With BEEF-vdW, we obtain for Mg substituting for In in U2Ni2In in P4/mbm (1 in 6) (remark: doubtful: it includes the strain energy of another functional's geometry) an energy of substitution of 0.57 eV.
Calculations on the monoclinic W5Mo7(1 0 0) surface in C2/m, monoclinic (thickness t = 13.3 Å) with r²SCAN+SOC (remark: doubtful: it includes the strain energy of another functional's geometry) yield a surface energy γ of 3.26 J m⁻².
Calculations on the (1 1 0) surface of cubic yttrium hexaboride (YB6) in Pm-3m, cubic (thickness t = 11.5 Å) with HSE06 yield an electron work function of 5.26 eV. When YB6 (Pm-3m) is measured, the work function is 2.22 eV (Richardson work function, thermionic emission).
With LDA, we obtain for the rhombohedral K2AgNiBr6(10-10) surface in R-3, rhombohedral (thickness t = 4.2 Å) (remark: doubtful: it includes the strain energy of another functional's geometry) a surface energy γ of 0.33 J m⁻².
With SCAN+rVV10, we obtain for a neutral rhodium vacancy in tetragonal RhPdNi2Ge2 in P4mm, tetragonal (24-atom simulation cell, with respect to the elemental phases) (remark: doubtful: it includes the strain energy of another functional's geometry) a ΔEf of 1.29 eV.
Calculations on a neutral Y vacancy (14-fold site) in Y3Si in Pnma (32-atom cell) with r2SCAN yield a displacement d_max of the most displaced host atom of 0.276 angstrom.
With PET-OMat-S (machine-learned potential), we obtain for a neutral germanium antisite on the cobalt site in tetragonal PdPtCo2Ge2 in P4mm, tetragonal (24-atom simulation cell, with respect to the elemental phases) a ΔEf of 0.53 eV.
Calculations on tetragonal Ti2Rh in I4/mmm, tetragonal with SOGGA yield a DOS near EF (about ±0.4 eV) of 0.618 states/eV per atom.
With SG4, we obtain for tetragonal Cs2InBr5 in I4mm, tetragonal a formation enthalpy of -1.41 eV/atom.
With HSE06, we obtain for the orthorhombic CaAg2Sn(0 0 1) surface in Pmmn, orthorhombic (thickness t = 10.6 Å) a calculated bandgap energy of 0.00 eV.
With HSE06, we obtain for the monoclinic SrMn2F6(0 1 0) surface in C2/m, monoclinic (thickness t = 8.1 Å) (remark: not the ground state) an E_vac − E_CBM of 1.77 eV.
Calculations on arsenic replacing germanium (site 2 of 2) in monoclinic Ba4Ge2O in P21/m, monoclinic (x_As = 25%) with r2SCAN yield a length of lattice vector a of 7.918 angstrom, a b-axis lattice constant of 7.492 angstrom, a cell parameter along the c axis of 8.463 angstrom, a ⟨dNN⟩ at the dopant site of 2.742 angstrom and a relative change in mean atomic volume of 0.031 %.
Calculations on antimony replacing sulfur (site 3 of 5) in monoclinic Sn4S5SeTe2 in Pm, monoclinic (1 of 10 replaced) with rVV10 yield a DOS near EF (about ±0.4 eV) of 0.371 states/eV per atom.
Calculations on Pb10TeSSe8 in P-1 with PET-OMAD-S (machine-learned potential) yield a Hill shear modulus of 21.48 GPa, an E_VRH of 55.95 GPa, a Γ-point frequency of the computational cell's topmost phonon branch of 157.5 1/cm, an alloy formation enthalpy from the C2/m parent compounds Pb5SSe4 and Pb5TeSe4 of 2.968 meV per atom, a Poisson's ratio (Voigt–Reuss–Hill average) of 0.303 and a longitudinal sound velocity vl (polycrystalline) of 3.023 km s⁻¹.
With PBEsol, we obtain for a (001)-oriented slab of ZrTiSi (thickness ≈ 7 Å, indices referred to the ordered cell, Hf substituted for the outermost Zr) a DOS near EF (about ±0.2 eV) of 1.015 states/eV per atom.
Calculations on a (010)-oriented slab of TiRh2 (approximately 8 Å thick, with Ni on the outermost Rh sites) with HSE06 yield an electron work function of 4.05 eV.
Calculations on α-ZrSi in Pnma with SevenNet-l3i5 (machine-learned potential) yield a cell volume per atom of 17.9 Å³/atom. In experiments on it, the volume is 17.41 Å³/atom (diffraction).
Calculations on antimony replacing selenium (next to 3 Cd and 1 Mg) in tetragonal MgCd6ZnSe8 in I-4m2, tetragonal (1 of 16 replaced) with r2SCAN (remark: doubtful) yield a total spin moment ms of the cell of 1 Bohr magnetons and a highest spin magnetic moment among all atomic sites of 0.328 Bohr magnetons.
With PBEsol, we obtain for a neutral lithium antisite on the iron site in elpasolite-type K2LiFeF6 (supercell size: 40 atoms) a total spin moment ms of the cell of 13 Bohr magnetons and a highest spin magnetic moment among all atomic sites of 3.449 Bohr magnetons.
Calculations on monoclinic zirconium trisulphide (ZrS3) in P21/m, monoclinic with HISS yield a calculated Eg (direct) of 2.440 eV. Experiment gives ZrS3 (P21/m) a smallest direct gap of 2.57 eV (ZrSe3 type, single crystal, E perpendicular to b, optical absorption).
With PBEsol, we obtain for monoclinic Cd5ZnS5Se in Cm, monoclinic a bulk modulus B0 of 61 GPa.
With r2SCAN, we obtain for the orthorhombic Ti4Ni2P3(0 1 0) surface in Amm2, orthorhombic (thickness t = 5.4 Å) a surface energy γ of 2.33 J m⁻².
Calculations on arsenic replacing nitrogen (site 4 of 6) in trigonal NbW6CN6 in P3m1, trigonal (x_As = 4.17%) with r2SCAN (remark: doubtful: the cells may differ in a second way, such as a distortion that only some of them made, so their differences needn't come from the stated change) yield a length of lattice vector a of 2.875 angstrom, a cell parameter along the c axis of 21.17 angstrom, a mean dopant–neighbour distance over the 6 closest atoms of 2.595 angstrom and a relative change in mean atomic volume of 5.123 %.
Calculations on the monoclinic LaCrOSe2(0 1 0) surface in C2/m, monoclinic (thickness t = 7.7 Å) with r2SCAN yield an ionization potential of 3.63 eV.